Calculated properties

| compound | functional | volume [Å³/atom] | experimental value |
|---|---|---|---|
| B1 RbF | PET-MAD (a learned potential that was trained on r2SCAN), at its own relaxed structure and not DFT's | 22.2 | volume = 22.43 Å³/atom (diffraction) |